Simulation summary

Task: estimate the r2SCAN0 result for rhombohedral perovskite lanthanum aluminate.
Answer: calculated E_g (direct) 6.47 eV, calculated density 6.62 g/cm³ and decomposition energy (negative if stable) -79 meV/atom
In experiments on it, the band gap is 5.6 eV (single crystal, optical measurement) and the density is 6.51 g/cm³ (rhombohedral perovskite).

Q: What does HSE06 give for spinel magnesium orthogermanate?
A: The calculated E_g (direct) is 5.19 eV.
Measurements on Mg2GeO4 (spinel, Fd-3m) find an optical gap of 5.1 eV (film, spectroscopic ellipsometry).

Q: What does HSE06 give for tetragonal Mg4MnTe4Se (space group I-4)?
A: The calculated E_g (direct) is 3.20 eV.

Task: estimate the HSE06 result for α-zirconium sulfate.
Answer: calculated E_g (direct) 5.51 eV

Q: What does HSE06+D3 give for rhombohedral Bi2Te2Se (space group R-3m)?
A: The calculated E_g (direct) is 0.39 eV, the bandgap calculated with spin–orbit coupling (SOC) is 0.35 eV, the calculated density is 8.18 g/cm³ and the decomposition energy (negative if stable) is -12 meV/atom.
Experiment gives Bi2Te2Se (R-3m) a band gap of 0.3 eV (n-type), a band gap of 0.3 eV and a density of 8.08 g/cm³ (kawazulite, calculated from X-ray cell).

Q: What does HSE06 give for triclinic Sm3(BO3)S3 (space group P-1) (remark: 4f levels left out)?
A: The calculated E_g (direct) is 2.37 eV and the bandgap calculated with spin–orbit coupling (SOC) is 2.31 eV.

Task: estimate the HSE06 result for tetragonal In3AlP4 (space group I-42m).
Answer: calculated E_g (direct) 1.99 eV
When In3AlP4 (alloy, P63mc) is measured, the band gap is 2.05 eV (nanostructure, 300 K, cathodoluminescence).

Task: estimate the PBE0 result for SmAlO3 (space group Pnma) (remark: 4f levels left out).
Answer: calculated E_g (direct) 7.11 eV and bandgap calculated with spin–orbit coupling (SOC) 7.07 eV

Q: What does PBE0 give for tetragonal lithium lutetium fluoride (space group I41/a)?
A: The calculated E_g (direct) is 10.79 eV, the calculated density is 6.14 g/cm³ and the decomposition energy (negative if stable) is -37 meV/atom.
Experimentally, LiLuF4 (I41/a) has a band gap of 10.4 eV (scheelite, single crystal) and a density of 6.186 g/cm³ (scheelite, 300 K).

Task: estimate the HSE06 result for orthorhombic dicalcium silicide (space group Pnma).
Answer: calculated E_g (direct) 0.67 eV
Experimentally, it has a band gap of 0.9 eV (298 K, from conductivity slope or optical absorption edge, not stated which).

Task: estimate the PBE0 result for rhombohedral Sr4CaO5 (space group R-3m).
Answer: calculated E_g (direct) 5.72 eV, calculated density 4.76 g/cm³ and decomposition energy (negative if stable) 17 meV/atom

Task: estimate the HSE06 result for scheelite-type lead tungstate (space group I41/a).
Answer: calculated E_g (direct) 4.44 eV and bandgap calculated with spin–orbit coupling (SOC) 4.07 eV
In the lab, it shows an optical gap of 3.8 eV (Urbach fit of room-temperature absorption edge) and an optical gap of 4.3 eV (exciton peak from polarized reflectivity).